formula & space group & system & functional & remark & result & measured \\
\hline
ordered WGe0.5Si1.5 & Pm & +3% [001] uniaxial strain & SevenNet-l3i5 (machine-learned potential) & - & cell volume per atom 14.3 Å³/atom & - \\
Pt5PdGe2Si & Amm2 & - & GGA-PBEsol & - & a-axis length 3.561 Å; length of lattice vector b 11.40 Å; lattice constant c 6.577 Å; calculated density 15.62 g cm⁻³; ⟨d_NN⟩ 2.486 Å; shortest Pd–X distance (X in the first shell) 2.547 Å & - \\
LaAlO3 & P-3m1 & - & AM05 & - & electron band mass 0.44 m0 & - \\
In4AlPAs4 & Cm & (010) in-plane biaxial strain of -1% & GGA-PBEsol & doubtful: the gap is so narrow that the bands may be inverted & electron band mass 0.02 m0 & - \\
Sn2ZnS2Se & P3m1 & - & HSE & - & calculated VBM–CBM gap 1.89 eV & - \\
thorium germanate (ThGeO4) & I4_1/a & (001) in-plane biaxial strain of +0.75% & r²SCAN & without LO-TO splitting & top zone-centre optical mode 766 cm^-1 & - \\
Mn2Te3 & R-3c & (0001) in-plane biaxial strain of -1.6% & MACE-MPA-0 (machine-learned potential) & - & elastic strain energy 2.305 meV/atom; mean in-plane normal stress in the tension-positive convention -0.913 GPa & - \\
Cu7Zn & P2/m & (001) in-plane biaxial strain of -0.8% & GFN1-xTB (tight binding) & - & cell volume per atom 14.6 Å³/atom & - \\
NbTa2ReS8 & P3m1 & - & optB88-vdW & - & cell volume per atom 19.5 Å³/atom & - \\
In2Ga2SSe3 & R3m & - & revPBE+D3(BJ) & - & electron band mass 0.11 m0 & - \\
NaTlO & P6_3mc & (0001) in-plane biaxial strain of -0.5% & DFT-LDA & - & electron band mass 0.25 m0 & - \\
Zr11VO24 & Pmm2 & (001) in-plane biaxial strain of +1% & CHGNet 0.3.0+D3(BJ) (machine-learned potential) & - & cell volume per atom 11.5 Å³/atom & - \\
AuGa3 & Pm-3n & at 10 GPa & r²SCAN+SOC & - & cell volume per atom 15.9 Å³/atom & - \\
ordered Hg0.5Zn0.5S & Cm & (001) in-plane biaxial strain of -0.8% & r²SCAN & - & maximum distance from Hg to its first-shell neighbors 2.572 Å; strain perpendicular to the (001) plane 0.919 % & - \\
CSiO4 & P21 & - & SCAN & doubtful: it includes the strain energy of another functional's geometry & ΔH_f -1.98 eV per atom & - \\
Pb2AlNbO6 & P4/mmm & - & MACE-MPA-0 (machine-learned potential) & without LO-TO splitting & top zone-centre optical mode 655 cm^-1 & - \\
face-centered cubic palladium & - & at 2.5 GPa & SevenNet-l3i5 (machine-learned potential) & - & cell volume per atom 15.2 Å³/atom & Pd (Fm-3m) at ambient pressure: volume = 14.71 Å³/atom (diffraction) \\
InGa2Al3Sb6 & P31m & uniaxial strain ∥ [0001]: -3.6%, transverse dimensions constant & GGA-PBE & doubtful: the gap is so narrow that the bands may be inverted & directionally averaged hole effective mass (harmonic mean) 1.413 m0 & - \\
Ga2Ir & P4/mmm & - & GGA-PBEsol & - & cell volume per atom 17.2 Å³/atom & Ga2Ir (Cmcm): volume = 15.32 Å³/atom (diffraction) \\
K3NaCrCl6 & R-3m & at 8 GPa & DFT-LDA & - & density of states within about 0.4 eV of the Fermi energy 0.204 states/eV per atom; spin polarisation near the Fermi level 99.86 %; largest atomic spin magnetic moment 3.343 Bohr magnetons & - \\
ZrSeTe & - & 2D form & vdW-DF-cx & - & density of states within about 0.2 eV of the Fermi energy 0.226 states/eV per atom & - \\
LaLuAl2O6 & Pm & - & GGA-PBE & - & directionally averaged hole effective mass (harmonic mean) 1.725 m0 & - \\
RuCoPtAg & Pmmm & at 4.5 GPa & GGA-PBEsol & - & magnetic moment per atom 0.76 μB/atom & - \\
Ni3ZnMn4O12 & R-3 & - & PBE+U & - & cell volume per atom 9.7 Å³/atom & - \\